Simulation summary

DFT-r2SCAN gives NaBF<sub>4</sub> (No. 216) a formation energy of -3.0 eV per atom. When NaBF4 (Cmcm) is measured, the formation enthalpy is -1844.7 kJ/mol (298 K).

isotropic Eliashberg theory in PBEsol predicts that SrPt<sub>3</sub>Al<sub>2</sub> (No. 191) has a superconducting temperature by isotropic Eliashberg theory of 0.0 K.

r2SCAN+rVV10 gives Bi<sub>2</sub>Se<sub>3</sub> (No. 15) a formation energy of -0.4 eV per atom. In the lab, Bi2Se3 (R-3m) shows a formation enthalpy of -140.2 kJ/mol.

DFT-r2SCAN gives K2ZrTeO6 (Fm-3m) a density of 5.02 g/cm³, an energy above competing phases of -60 meV/atom and a cohesive energy of 4.94 eV/atom.

PBEsol with the coupling to phonons predicts that ThHg<sub>2</sub> (No. 194) has a Sommerfeld coefficient γ of 4.27 mJ/(mol K²).

DFT-r2SCAN predicts that RbBC<sub>7</sub> (No. 187) has a density of 2.40 g/cm³, an energy above competing phases of -63 meV/atom and a cohesive energy of 6.82 eV/atom.

phonons alone in r2SCAN, at 300 K predicts that LuRh<sub>2</sub>In (No. 225) has a mean free path of electrons at 300 K of 34.3 nm.

DFT-r2SCAN gives BaNiSn<sub>2</sub>Bi (No. 107) a net magnetic moment of 0.0 μB per atom.

DFT-r2SCAN predicts that Bi<sub>2</sub>ZnO<sub>4</sub> (No. 23) (remark: or more) has a hole mass in the heaviest direction of 50 mₑ.

DFT-r2SCAN gives CaGe(BO<sub>3</sub>)<sub>2</sub> (No. 148) a formation energy of -2.6 eV per atom.

DFT-HSE06 gives ScPO<sub>4</sub> (No. 63) a calculated least direct gap of 5.61 eV.

r2SCAN, of the electrons alone gives SrIn<sub>2</sub>Cl<sub>4</sub> (No. 122) a birefringence of 0.043 and a refractive index of 2.088.

DFT-HSE06 gives Li2LaO2(OH) (P21/m) a formation energy of -2.3 eV per atom.

r2SCAN+rVV10 predicts that Hg<sub>2</sub>TaOF<sub>4</sub> (No. 2) has a density of 8.20 g/cm³, an energy above competing phases of 14 meV/atom and a cohesive energy of 4.52 eV/atom.

G0W0@r2SCAN gives Mg<sub>4</sub>GeS<sub>5</sub> (No. 79) (start: r²SCAN) a least direct gap by G0W0 from r2SCAN of 2.65 eV and an excess of the least direct gap over the band gap by G0W0 from r2SCAN of 0.14 eV.

DFT-r2SCAN gives BiSbO<sub>2</sub>S (No. 63) a net magnetic moment of 0.0 μB per atom.

DFT-HSE06 predicts that CsPdPtSe<sub>3</sub> (No. 12) has a calculated least direct gap of 1.82 eV.

DFT-r2SCAN predicts that U2Hf (P6/mmm) has a formation energy of 0.1 eV per atom.

DFT-r2SCAN predicts that Rb2Zr5Se6S2 (P-3m1) has a width of the hyperbolic range of photon energy of 0.79 eV, a chroma C* of 16, a lightness L* of 63, a redness a* of 9, a yellowness b* of 13 and a least plasma energy over polarisations of 0.07 eV.

DFT-r2SCAN predicts that Hg6(PF6)Te4F3 (I4/m) has a formation energy of -1.5 eV per atom.

DFT-HSE06 gives HgGa<sub>4</sub>As<sub>4</sub>Se (No. 160) a calculated least direct gap of 0.99 eV.

r2SCAN+rVV10 predicts that BiAlBr6 (R3) has a volume of 31 Å³ per atom. Experimentally, BiAlBr6 (P-1) has a volume of 33.22 Å³/atom (diffraction).

r2SCAN+rVV10 gives Ba<sub>3</sub>CrN<sub>3</sub> (No. 176) (wavelength: 633, thickness: 10) a reflectance at 633 nm of 23 %, a plasmonic quality −ε1/ε2 at 633 nm of 0.00, a lightness L* of 58, a redness a* of -4, a yellowness b* of 4 and a chroma C* of 6.

DFT-r2SCAN gives Rb5BrF4 (R-3m) a volume of 25 Å³ per atom.